Simulation summary

compound & symmetry & case & method & atomic volume [Å3/atom] & experiment \\
\hline
PbZrO3 & Pm-3m & at 6 gigapascals & DFT (PBEsol) & 14 & PbZrO3 (Pbam) at ambient pressure: volume = 14.27 Å³/atom (100 K, diffraction) \\
Na2Bi2SO3 & Imm2 & - & r²SCAN+D3(BJ) & 20 & - \\
RbHgBr3 & Pm-3m & - & DFT (PBEsol) & 34 & - \\
PbAl2SnO6 & P4/mmm & - & DFT-LDA & 10 & - \\